Simulation summary

formula  space group  system  observed  method  remark  result
orthorhombic TiTaO4  No. 31  constrained to the TiVO4 lattice  -  DFT (PBE)  -  calculated band-gap energy 0.00 eV
Sc4AlN5  R-3m  -3.6% biaxial strain in the (0001) plane, other dimensions held  -  DFT (PBE)  -  total energy per atom referenced to zero strain 50.81 meV/atom; mean biaxial stress (tension positive) -22.33 GPa
LiNbO3-type MnSnO3  -  -  -  DFT (PBEsol)  -  E_f -1.53 eV per atom
trigonal PbAs2O6  No. 162  pressurized to 5 GPa  -  PET-OMat-S (machine-learned potential)  -  cell volume per atom 12.7 Å^3/atom
hexagonal Ti3VO8  No. 186  -  -  DFT (LDA)  -  largest on-site spin moment 0.752 μB
orthorhombic HfSi2  No. 70  constrained to the VSi2 lattice  -  DFT (PBEsol)  -  density of states within about 0.2 eV of the Fermi energy 0.265 states/eV per atom
RbKH4N2  Pm  -0.75% uniaxial strain along [100]  -  DFT (LDA)  -  unit-cell parameter a 4.520 Å; lattice constant b 3.698 Å; lattice parameter c 6.102 Å; mass density 2.575 g/cm3; mean NN distance 1.464 Å; smallest first-neighbour distance of potassium 2.750 Å
orthorhombic TiW  No. 65  -  -  DFT (LDA)  -  unit-cell parameter a 3.117 Å; lattice constant b 4.509 Å; lattice parameter c 4.348 Å; mass density 12.60 g/cm3; mean NN distance 2.675 Å
rhombohedral GaAl3O6  No. 146  +1.5% biaxial strain parallel to (11-20)  GaAl3O6 (alloy, R-3c): band gap 7.88 eV (film, XPS energy-loss onset)  HSE06@PBE  -  calculated Eg^dir 6.406 eV
trigonal TiReS3Se  No. 156  under biaxial strain of -3% in the (0001) plane, other dimensions fixed  -  DFT (LDA)  doubtful  density of states within about 0.4 eV of the Fermi energy 0.630 states/eV per atom
monoclinic SnSi3C2Ge2  No. 6  -  -  GFN1-xTB (tight binding)  doubtful: it relaxed to a cell whose proportions differ from the given one's by over 8%  cell volume per atom 15.9 Å^3/atom
tetragonal SnGeSi14  No. 111  -  -  DFT (PBEsol)  -  E_f 0.04 eV per atom